Computed values

Calculations on CdZnSeTe (R3m) with PBE (remark: doubtful: the gap is so narrow that the bands may be crossed or inverted) yield a theoretical minimum direct band gap of 0.040 eV.

Calculations on LiAsSe2 (C2/m) with HSE06+D3(BJ) (remark: doubtful: the k-points may have missed a band edge, or a crossing of bands) yield a theoretical minimum direct band gap of 0.328 eV. Experiment gives LiAsSe2 (Cc) a band gap of 1.11 eV (powder).

With HSE06, we obtain for Cd₂HgSeTe₂ (P3m1, trigonal) a theoretical minimum direct band gap of 0.538 eV.

Calculations on the (001) surface of rock-salt NaCl (Fm-3m) (5.6 Å film) with HSE06@PBE yield a theoretical minimum direct band gap of 6.378 eV. In experiments on bulk NaCl (Fm-3m), the band gap is 8.6 eV (298 K).

With r2SCAN, we obtain for ordered Cd₀.₆Hg₀.₄S₀.₆Se₀.₄ (R3m, rhombohedral) a theoretical minimum direct band gap of 0.198 eV.

Calculations on a tetragonal Cu₂S(001) slab (5.2 Å film) with r2SCAN yield a theoretical minimum direct band gap of 1.919 eV. When Cu2S (γ (chalcocite), P21/c) is measured, the smallest direct gap is 1.83 eV (film, 300 K, transmission and reflection).

Calculations on an Ag₂GeS₃(010) slab (Cmc2₁, orthorhombic) (7.0 Å film) with HSE06@PBE yield a theoretical minimum direct band gap of 2.371 eV. In experiments on bulk Ag2GeS3 (Cmc21), the smallest direct gap is 2.13 eV (powder, UV-vis diffuse reflectance).

Calculations on a Ca₃S₂Se(112̄0) slab (P6̄m2, hexagonal) (10.0 Å film) with HSE06@PBE yield a theoretical minimum direct band gap of 3.018 eV.